DFT results

1. chalcopyrite AgTlSe2 (I-42d), -2.25% biaxial strain in the (100) plane: PET-OMAD-S (machine-learned potential) volume 28.0 Å³ per atom; vs observed: unstrained AgTlSe2 (P-31m): volume = 28.01 Å³/atom (diffraction)
2. ZrIrPtNi (Pmmm): r2SCAN meta-GGA (remark: doubtful: the cells may be in different spin or electronic states, so their differences needn't come from the stated change) lattice constant c 4.017 Å
3. CsSbBr6 (R-3), keeping the CsSbCl6 lattice: r2SCAN meta-GGA calculated smallest direct gap 1.396 eV
4. CuTaO3 (R-3): MACE-MPA-0 (machine-learned potential) lowest optical phonon at the zone centre (negative if imaginary) 57.27 cm⁻¹
5. ZrMoTe4 (Pmmn): r2SCAN meta-GGA (remark: doubtful: it includes the strain energy of another functional's geometry) formation energy -0.54 eV per atom
6. Ti2Rh (I4/mmm), -3.6% equibiaxial strain in (001): SG4 (remark: doubtful: the average over energy may be far from the value at the Fermi level itself, and can even change the other way) density of states within about 0.2 eV of the Fermi level 0.442 states/eV per atom
7. Ni5PTe2 (I4/mmm): r2SCAN+rVV10 density of states within about 0.2 eV of the Fermi level 0.577 states/eV per atom
8. Ta4Nb3 (P6/mmm): HSE12 volume 18.4 Å³ per atom
9. TlHI2 (C2/c): HSE06 hybrid DFT calculated band gap 3.88 eV
10. Rb3LaCl6 (R-3): WC volume 37.1 Å³ per atom
11. SrCaSc2P2O2 (Pm): MACE-MPA-0+D3(BJ) (machine-learned potential) (remark: doubtful: it relaxed to a cell whose proportions differ from the given one's by over 8%) transverse speed of sound in a polycrystal 2.395 km/s, elastic Debye temperature 288.7 K
12. Cs2K2Na3LiTe4 (Fmm2): r2SCAN meta-GGA mean distance from Li to its 4 nearest neighbours 3.007 Å
13. WNi2Pt2 (C2/m): r2SCAN meta-GGA density of states within about 0.4 eV of the Fermi level 0.836 states/eV per atom, highest zone-centre vibration of the computed cell 220.5 cm⁻¹, energy of mixing from WNi4 and WPt4 in the I4/m structure -42.08 meV/atom
14. Rb4OSe (P4/mmm): GGA-PBEsol electron effective mass 0.32 electron masses
15. Mg3GeO (Pm-3m): GGA-PBEsol (remark: without LO-TO splitting) highest zone-center phonon 425 cm⁻¹
16. CaPbF6 (R-3): GGA-PBEsol (remark: doubtful: it relaxed to a cell whose proportions differ from the given one's by over 8%) elastic Debye temperature 200.8 K
17. Ag3Al (Cmmm): r2SCAN meta-GGA density 8.701 g/cm³, mean distance to the nearest neighbour 2.856 Å, lattice constant a 5.746 Å, lattice constant b 7.949 Å, lattice constant c 2.930 Å, mean distance from the Ag site to its 12 nearest neighbours 2.871 Å; vs observed: Ag3Al (Mn type (cP20), P4332): density = 8.7 g/cm³
18. MgInGa4S8 (F-43m): MACE-MPA-0 (machine-learned potential) formation energy -0.66 eV per atom
19. Hf2GaO (R3m): r2SCAN+D3(BJ)-ATM density of states within about 0.2 eV of the Fermi level 0.682 states/eV per atom, mean Fermi velocity 2.793 10⁵ m/s
20. HfZrSe2Te2 (P-3m1), -0.5% biaxial strain in the (0001) plane: vdW-DF3-opt1 calculated band gap 0.00 eV
21. Li2AgAuTiS4 (I222): GGA-PBEsol transverse speed of sound in a polycrystal 1.927 km/s, elastic Debye temperature 235.8 K
22. IrCo (Fddd): LDA+SOC magnetic moment 0.39 μB per atom
23. ClF (P2_1/c), at a pressure of 6 GPa: rVV10 (remark: without LO-TO splitting) highest zone-center phonon 612 cm⁻¹
24. CaLa2PtN (P4/mmm): HISS calculated band gap 0.00 eV